Computed values

With PBEsol, we obtain for CdMgTe2 [#115] (remark: without LO-TO splitting) a highest phonon wavenumber at q = 0 (without LO–TO splitting) of 255 cm^-1.

Calculations on Ge3C [#115] with LDA (remark: without LO-TO splitting) yield a highest phonon wavenumber at q = 0 (without LO–TO splitting) of 564 cm^-1.

With PBEsol, we obtain for a 2D sheet of InBiBr6 (in-plane strain: +1.2%, biaxial) (remark: without LO-TO splitting) a highest phonon wavenumber at q = 0 (without LO–TO splitting) of 200 cm^-1.

With PET-OMAD-S (machine-learned potential), we obtain for HgCdSTe [#160] (remark: without LO-TO splitting) a highest phonon wavenumber at q = 0 (without LO–TO splitting) of 256 cm^-1.

With PBEsol, we obtain for YCuOS [Pmm2] (+1.6% biaxial strain in the (001) plane) (remark: without LO-TO splitting) a highest phonon wavenumber at q = 0 (without LO–TO splitting) of 442 cm^-1.

With r2SCAN, we obtain for B3P2As [#119] (remark: without LO-TO splitting) a highest phonon wavenumber at q = 0 (without LO–TO splitting) of 793 cm^-1.

Experiment gives unstrained LiF (Fm-3m) a highest zone-centre phonon of 305.2 cm⁻¹. Calculations on wurtzite lithium fluoride ((0001) in-plane biaxial strain of +2%) with PBEsol (remark: without LO-TO splitting) yield a highest phonon wavenumber at q = 0 (without LO–TO splitting) of 501 cm^-1.

With EAM (force field), we obtain for hcp silver (remark: without LO-TO splitting) a highest phonon wavenumber at q = 0 (without LO–TO splitting) of 166 cm^-1.

Experiment gives unstrained Si3N4 (P63/m) a highest zone-centre phonon of 1047 cm⁻¹ (Raman). Calculations on willemite-II Si3N4 [I-43d] (-2% uniaxial strain along [111]) with GFN1-xTB (tight binding) (remark: without LO-TO splitting) yield a highest phonon wavenumber at q = 0 (without LO–TO splitting) of 770 cm^-1.

Measurements on Ge (diamond type, Fd-3m) find a highest zone-centre phonon of 301 cm⁻¹ (Raman scattering). With GFN1-xTB (tight binding), we obtain for beta-tin germanium [#141] (remark: without LO-TO splitting) a highest phonon wavenumber at q = 0 (without LO–TO splitting) of 81 cm^-1.

With MACE-MPA-0 (machine-learned potential), we obtain for Hg2SeTe [#160] (under 3 GPa pressure) (remark: without LO-TO splitting) a highest phonon wavenumber at q = 0 (without LO–TO splitting) of 150 cm^-1.

With PBE+D3(BJ), we obtain for moncheite (platinum ditelluride) (remark: without LO-TO splitting) a highest phonon wavenumber at q = 0 (without LO–TO splitting) of 170 cm^-1.

Calculations on a sheet of WMoSe4 (+1.6% uniaxial strain along a shortest lattice vector) with PET-OMat-S (machine-learned potential) (remark: without LO-TO splitting) yield a highest phonon wavenumber at q = 0 (without LO–TO splitting) of 330 cm^-1.

Calculations on Al3NPAs [#156] ((0001) in-plane biaxial strain of -1%) with PBEsol (remark: without LO-TO splitting) yield a highest phonon wavenumber at q = 0 (without LO–TO splitting) of 666 cm^-1.

With PBEsol, we obtain for NaCsH2O2 [#6] (remark: without LO-TO splitting) a highest phonon wavenumber at q = 0 (without LO–TO splitting) of 3730 cm^-1.

Calculations on δ-WN [P-6m2] (-0.75% biaxial strain in the (0001) plane) with PET-OMAD-S (machine-learned potential) (remark: without LO-TO splitting) yield a highest phonon wavenumber at q = 0 (without LO–TO splitting) of 472 cm^-1.